According to PBEsol, Pb3SSeTe [P3m1] has a calculated max. energy gap near EF of 0.336 eV and a calculated gap between the highest occupied and lowest unoccupied levels of 0.336 eV. At the HSE06@PBE level, a 2D sheet of 2H-WTe2 (number of layers: 4) shows a CBM depth below vacuum of 3.46 eV. According to r2SCAN+rVV10, the neutral Cu_i defect in 2H-PbI2 [P-3m1] (Pb-rich chemical potentials, 27 atoms per supercell, biaxial ε∥ = -3% in (0001)) (remark: doubtful: it includes the strain energy of another functional's geometry) has a formation energy E_f of 1.95 eV. According to PBEsol, the S_P defect in In3NPAs [P3m1] (substituted fraction x = 1/4) has a substitution energy E_sub of -0.78 eV. According to PBEsol, ordered Sn0.25Si0.75 [Fmm2] (remark: doubtful: it includes the strain energy of another functional's geometry) has a heat of formation of 0.19 eV per atom. At the PBE0@PBE level, a (11-20)-oriented film of ordered In0.5Ga0.5N (around 8 Å in thickness, indices relative to the ordered structure's axes, outermost In exchanged for As) shows an ionization potential of 6.06 eV. In the lab, Nb3Te4 (P63/m) shows a band gap of 0 eV (Nb3Te4 type, a metal, no gap). At the LDA level, Nb3Te4 [P6_3/m] shows a calculated band gap Eg of 0.00 eV. At the r²SCAN level, the Si_Al defect (next to 6 Al, 3 Cu and 3 Rh) in Al2Cu2Rh [R3m] (doped with 25% silicon) shows a lattice parameter a of 2.760 angstrom, a unit cell dimension c of 30.15 angstrom, a ⟨d⟩ from the doped site to its 12 NNs of 2.604 angstrom and an atomic volume change ΔΩ/Ω0 of -0.717 %. At the GW (G0W0 from PBE) level, Al3InAs4 [P-43m] shows a calculated band gap Eg of 1.97 eV. According to PBE, the As_Te defect (site 4 of 6) in a sheet of Bi3SbTe6 (substituted fraction x = 1/12) has a lattice parameter a of 4.363 angstrom, a b-axis lattice constant of 7.551 angstrom, a z_max − z_min of the atomic positions of 7.557 angstrom, a ⟨d⟩ from the doped site to its 6 NNs of 3.116 angstrom and a change in the in-plane area per atom of -1.307 %. At the rev-vdW-DF2 level, the neutral Sb_Bi defect in Ge2BiSbS5 [R3m] (36-atom host supercell) shows an average outward relaxation of the first-neighbor shell around the defect of -0.045 angstrom and a largest displacement of a host atom of 0.155 angstrom. At the r2SCAN+D3(BJ) level, the As_Te defect in BiSbSe2Te [R3m] (substituted fraction x = 1/7) shows a substitution energy E_sub of 0.85 eV. According to PBEsol, the (110) face of thortveitite (Sc2Si2O7) [C2/m] (10.3 Å thick film) has a CBM depth below vacuum of 3.11 eV. According to PBEsol, a (111)-oriented film of CuAu3 (≈9 Å thick, Au → Ni substitution at the outermost Au sites) has a calculated band gap Eg of 0.00 eV. At the HSE06 level, the (100) face of Cs2FI [P4/mbm] (13.1 Å thick film) shows a CBM depth below vacuum of 0.82 eV. According to PBE, a neutral Si vacancy in PbSiGe2 [P3m1] (36-atom cell) has an electronic density of states near the Fermi level (within about 0.4 eV) of 0.220 states/eV per atom. At the LDA level, the (100) face of PrOCl [P4/nmm] (3.9 Å thick film) shows a calculated band gap Eg of 0.00 eV. According to MACE-MPA-0 (machine-learned potential), CuZnSe2 [R3m] has a volume per atom of 22.5 A^3/atom. According to rev-vdW-DF2, a 2D sheet of HPbOCl [C2/m] (number of layers: 2) has a z_max − z_min of the atomic positions of 10.38 angstrom and an average spacing between adjacent layers of 6.498 angstrom. According to SevenNet-l3i5 (machine-learned potential), the neutral Si_i defect in Zr2GeSiO8 [I-4] (24-site supercell, all Δμ = 0 relative to the elemental phases) has a formation energy E_f of 3.24 eV. According to PBEsol, the (100) face of AlAgCo [I4mm] (7.3 Å thick film) has a work function of 4.14 eV. According to PBEsol, the (001) face of Cr2VO6 [P4_2/mnm] (4.3 Å thick film) has a highest spin moment of any atom of 1.982 μB. At the MACE-MPA-0 (machine-learned potential) level, the (100) surface of Ni2GeSi [P21] (4.7 Å film) shows a surface formation energy of 0.79 J/m². According to PBEsol, the (001) face of B1 HfC (6.9 Å thick film) has an electronic density of states near the Fermi level (within about 0.2 eV) of 0.167 states/eV per atom. In the lab, TiNiO3 (R-3) shows an ordered moment of 2.3 μB (for Ni, neutron diffraction). According to LDA, ilmenite-type TiNiO3 (remark: not the ground state) has a highest spin moment of any atom of 1.466 μB. According to LDA, the (11-20) surface of CSi3 [P3m1] (8.4 Å film) has an ionization potential of 4.81 eV. Experimentally, undoped Se (P3121) has a band gap of 1.8 eV (0 K). At the SCAN level, the neutral O_i defect in Se [P3_121] (27-atom host supercell) shows a calculated max. energy gap near EF of 0.642 eV and a calculated gap between the highest occupied and lowest unoccupied levels of 0.642 eV. In the lab, VO2 (P42/mnm) shows a volume of 9.77 Å³/atom (diffraction). According to PET-OMat-S (machine-learned potential), rutile VO2 (remark: doubtful: it relaxed to a cell whose proportions differ from the given one's by over 8%) has a volume per atom of 10.3 A^3/atom. According to r2SCAN+rVV10, MgSn2GeO4 [Pm] has a me* of 0.36 m_0. According to TPSS, the (110) face of ordered LiCl0.5Br0.5 [P4/mmm] (10.7 Å thick film) has a CBM depth below vacuum of 1.37 eV. At the PBE level, a 2D sheet of Hf3S4Se2 [Cm] (number of layers: 2) shows a CBM depth below vacuum of 5.21 eV. At the PET-MAD-S 1.6 (machine-learned potential) level, Zn substituting for Ga (site 2 of 2) in GaAlAs2 [Cm] (1 in 9) shows a substitution energy E_sub of 0.47 eV.